Computed values

[PET-OMAD-S (machine-learned potential)] vacancy-ordered double perovskite Cs2SnCl6 (Fm-3m), at 4.5 GPa: mean κ_lat (T = 300 K) = 1.341 W/mK, isotropic average of the lattice thermal conductivity tensor at 300 K in the absence of isotopic disorder = 1.351 W/mK
[PET-OMAD-S (machine-learned potential)] cubic perovskite potassium magnesium hydride: bulk modulus K = 35 GPa
[PBEsol] wurtzite indium phosphide: ρ = 4.770 g cm⁻³, ⟨d_NN⟩ = 2.543 angstrom, lattice parameter a = 4.149 angstrom, lattice parameter c = 6.809 angstrom, average distance from the P site to its 4 nearest neighbors = 2.545 angstrom; vs expt.: InP (P63mc): a = 4.142, c = 6.801 Å (nanostructure, X-ray diffraction); InP (cubic, F-43m): density 4.81 g/cm³ (300 K)
[AM05] Cu2MgGe (No. 225): electronic density of states near the Fermi level (within about 0.2 eV) = 0.246 states/eV per atom, average Fermi velocity = 7.409 10⁵ m/s
[B3LYP] half-Heusler lithium magnesium nitride: theoretical electronic band gap = 4.22 eV; vs expt.: LiMgN (alloy, Fm-3m): band gap 3.2 eV (photoacoustic spectroscopy)
[PBEsol] fcc titanium: bulk modulus K = 115 GPa; vs expt.: Ti (P63/mmc): bulk modulus 105 GPa
[PBEsol] wurtzite CdS (P63mc), at 6 GPa: bulk modulus K = 88 GPa; vs expt.: CdS (P63mc) at ambient pressure: bulk modulus 62 GPa
[PBE] ordered AlSb0.25P0.75 (No. 215): volume = 23.0 Å3/atom
[r²SCAN] MoSiC2 (No. 115): ρ = 5.288 g cm⁻³, ⟨d_NN⟩ = 1.931 angstrom, lattice parameter a = 3.146 angstrom, lattice parameter c = 9.394 angstrom, average distance from the Mo site to its 4 nearest neighbors = 2.028 angstrom
[SevenNet-0 (machine-learned potential)] BiMgHg (No. 129): lowest optical-branch frequency at the BZ center (negative for an imaginary mode) = 26.85 cm^-1
[PET-OMat-S (machine-learned potential)] RuPdGe (No. 216): lowest optical-branch frequency at the BZ center (negative for an imaginary mode) = 187.7 cm^-1
[r²SCAN] bcc potassium: volume = 76.5 Å3/atom; vs expt.: volume 72.23 Å³/atom (78 K, diffraction)